Calculated properties

- cation-first AlAs/GaAs interface with GaAs under −0.4% strain: VASP (LAK) (remark: positive if it keeps its carrier in the second material) valence band offset 0.583 eV, conduction band offset 0.0444 eV
- TeClF5 (tellurium chloride pentafluoride) in #1: r²SCAN+rVV10 volume 17 Å³/atom
- Pd8Sb3 in #167: r2SCAN volume 17 Å³/atom [experiment: volume 16.37 Å³/atom (diffraction)]
- C14 Ta2Ni3Si: r2SCAN largest atomic moment 0.57 μB, magnetisation 0.44 T, size of the spin polarisation at Fermi level 5 %